HSE06 run on 3R-WS2 (space group R3m), In substituting for W, 1 in 16 finished: theoretical largest energy gap near the Fermi level = 0.628 eV, theoretical energy gap between occupied and unoccupied states = 0.000 eV, max. atomic spin moment m_s = 0.083 μ_B; vs experiment: undoped WS2 (3R, R3m): optical gap 2.07 eV
HSE06 run on monoclinic SnPS3 (space group Pc, No. 7) finished: theoretical largest energy gap near the Fermi level = 2.527 eV, theoretical energy gap between occupied and unoccupied states = 2.527 eV
WC run on rhombohedral MgPbO3 (space group R3c, No. 161), Ga at the Mg position (Ga_Mg), 1 in 8 finished: theoretical largest energy gap near the Fermi level = 0.837 eV, theoretical energy gap between occupied and unoccupied states = 0.000 eV
LDA run on orthorhombic SnGeSi2O8 (space group Cmm2, No. 35) finished: theoretical largest energy gap near the Fermi level = 1.891 eV, theoretical energy gap between occupied and unoccupied states = 1.891 eV
r²SCAN run on monoclinic Sc3YAl2N6 (space group Cm, No. 8), C at the N position (C_N) (site 6 of 6), 8.33% C finished: theoretical largest energy gap near the Fermi level = 1.337 eV, theoretical energy gap between occupied and unoccupied states = 0.832 eV
r²SCAN run on orthorhombic Hf3ZrO8 (space group Amm2, No. 38) finished: theoretical largest energy gap near the Fermi level = 4.989 eV, theoretical energy gap between occupied and unoccupied states = 4.989 eV
PBEsol run on orthorhombic SnSi3Ge4 (space group Pmm2, No. 25) finished: theoretical largest energy gap near the Fermi level = 0.234 eV, theoretical energy gap between occupied and unoccupied states = 0.234 eV
HSE06 run on tetragonal HfSnTe4 (space group I-4, No. 82), under -1.2% of biaxial strain in the (001) plane finished: theoretical largest energy gap near the Fermi level = 0.782 eV, theoretical energy gap between occupied and unoccupied states = 0.782 eV
PBEsol run on monoclinic SnGe2Si3N8 (space group Pm, No. 6), Ga at the Ge position (Ga_Ge) (site 1 of 2), 1 in 4 (remark: doubtful: the moment doesn't fit the electron count, so bands are partly filled on this k-mesh) finished: theoretical largest energy gap near the Fermi level = 2.361 eV, theoretical energy gap between occupied and unoccupied states = 0.000 eV
r²SCAN run on cubic SrCaOsH6 (space group F-43m, No. 216), Ru at the Os position (Ru_Os), 1 in 4 finished: theoretical largest energy gap near the Fermi level = 2.762 eV, theoretical energy gap between occupied and unoccupied states = 2.762 eV
PBEsol run on orthorhombic K3AuGe4 (space group Pmmn, No. 59), neutral Au vacancy (V_Au), 32-atom cell (remark: doubtful) finished: theoretical largest energy gap near the Fermi level = 0.314 eV
PBE run on tetragonal CuAlSi2N4 (space group I-4, No. 82), Pb at the Al position (Pb_Al), 1 in 4 (remark: doubtful) finished: theoretical largest energy gap near the Fermi level = 0.348 eV
PBE0 run on tetrarooseveltite (BiAsO4), neutral O vacancy (V_O), 24-atom cell finished: theoretical largest energy gap near the Fermi level = 4.734 eV, theoretical energy gap between occupied and unoccupied states = 4.734 eV
LDA run on trigonal Mg3Hg2ZnS6 (space group P3m1, No. 156) finished: theoretical largest energy gap near the Fermi level = 0.807 eV, theoretical energy gap between occupied and unoccupied states = 0.807 eV
r²SCAN run on rhombohedral LiLa2FeO6 (space group R-3, No. 148), Co at the Fe position (Co_Fe), 1 in 4 (remark: doubtful: two programs disagree under PBEsol) finished: theoretical largest energy gap near the Fermi level = 0.661 eV, theoretical energy gap between occupied and unoccupied states = 0.477 eV
HSE06@PBE run on trigonal Ga2AlN3 (space group P3m1, No. 156), P at the N position (P_N) (site 3 of 6), 1 in 18 finished: theoretical largest energy gap near the Fermi level = 2.945 eV, theoretical energy gap between occupied and unoccupied states = 2.945 eV; vs experiment: Ga2AlN3 (alloy, P63mc): band gap 4.09 eV (film, photoluminescence peak)
HSE06 run on trigonal InGa5N6 (space group P3m1, No. 156) finished: theoretical largest energy gap near the Fermi level = 1.855 eV, theoretical energy gap between occupied and unoccupied states = 1.855 eV
LDA run on monoclinic Ge5Si3 (space group Cm, No. 8), Sb at the Si position (Sb_Si) (site 3 of 3), 1 in 12 finished: theoretical largest energy gap near the Fermi level = 0.455 eV, theoretical energy gap between occupied and unoccupied states = 0.000 eV
r²SCAN run on orthorhombic BaCaTi2O6 (space group Amm2, No. 38), Cs at the Ba position (Cs_Ba), 1 in 4 (remark: doubtful: the moment doesn't fit the electron count, so bands are partly filled on this k-mesh) finished: theoretical largest energy gap near the Fermi level = 2.625 eV, theoretical energy gap between occupied and unoccupied states = 0.000 eV
HSE06@PBE run on trigonal Hf3Zr2S3Se7 (space group P3m1, No. 156), neutral Se-on-S antisite (Se_S) (site 3 of 3), 45-atom cell finished: theoretical largest energy gap near the Fermi level = 1.060 eV, theoretical energy gap between occupied and unoccupied states = 1.060 eV
r2SCANh run on orthorhombic BaSrHf2O6 (space group Cmmm, No. 65) finished: theoretical largest energy gap near the Fermi level = 5.009 eV, theoretical energy gap between occupied and unoccupied states = 5.009 eV
revPBE+D3(BJ) run on InGa3Se3S (space group P3m1), under +2% of biaxial strain in the (0001) plane (on the ordered crystal's own axes) finished: theoretical largest energy gap near the Fermi level = 0.423 eV, theoretical energy gap between occupied and unoccupied states = 0.423 eV
SCAN run on tetragonal Al5P4As (space group I-4, No. 82) finished: theoretical largest energy gap near the Fermi level = 1.870 eV, theoretical energy gap between occupied and unoccupied states = 1.870 eV
PBE run on pyrite-type CdS2, Cl at the S position (Cl_S), 6.25% Cl finished: theoretical largest energy gap near the Fermi level = 0.990 eV, theoretical energy gap between occupied and unoccupied states = 0.107 eV